DFT results

Crystal & Space group & Case & Method & Remark & Result & measured \\
\hline
TiPtSi & F-43m & +1% (001) biaxial strain & DFT-PBEsol & without LO-TO splitting & highest-frequency Γ mode without LO–TO splitting 302 cm-1 & - \\
Cd2Mg2STe3 & Pmm2 & - & DFT-PBEsol & - & compression modulus 42 GPa & - \\
ZrAgGa & Amm2 & - & mBEEF & - & N(E) within ~0.4 eV of EF 0.585 states/eV per atom & - \\
TiTaAlN & P-6m2 & - & PET-MAD-S 1.6 (machine-learned potential) & - & volume per atom 13.5 Å^3/atom & - \\
ScBiO3 & Cc & - & MACE-MPA-0 (machine-learned potential) & - & volume per atom 14.3 Å^3/atom & ScBiO3 (C2): volume 13.73 Å³/atom (diffraction) \\
Sn2SiSe6 & R-3 & on the lattice of Sn2GeSe6 & HSE06+D3(BJ) & - & calculated band-gap energy 1.10 eV & - \\
RhB & P-6m2 & - & DFT-HSE06 & - & volume per atom 10.2 Å^3/atom & - \\
HfZr4Se10 & P-3m1 & - & rVV10 & doubtful: the gap is so narrow that the bands may be inverted & harmonic average of the effective mass of holes over crystal directions 0.414 m_0 & - \\
ZrSnO4 & I-4m2 & - & DFT-HSE06 & - & calculated direct gap Eg,dir 5.302 eV & - \\
B4As3P & P-43m & - & GFN1-xTB (tight binding) & - & compression modulus 156 GPa & - \\
LaPd2Au & P4/mmm & - & DFT-PBEsol & without LO-TO splitting & highest-frequency Γ mode without LO–TO splitting 156 cm-1 & - \\
CV2 & P-3m1 & +2% uniaxial strain parallel to [0001] & GFN1-xTB (tight binding) & - & volume per atom 10.9 Å^3/atom & unstrained CV2 (Pbcn): volume 10.99 Å³/atom (diffraction) \\
ZrAuAl & Amm2 & - & MACE-MPA-0 (machine-learned potential) & - & volume per atom 18.6 Å^3/atom & - \\
LiSr2AsO & P4/mmm & - & SevenNet-0+D3(BJ) (machine-learned potential) & - & formation energy per atom -1.75 eV atom⁻¹ & - \\
TiNi2 & Cmcm & +2% uniaxial strain along [010] & DFT-HSE06 & - & calculated band-gap energy 0.00 eV & - \\
CsRb3AuICl2 & Pm & - & MACE-MPA-0+D3(BJ) (machine-learned potential) & - & volume per atom 41.1 Å^3/atom & - \\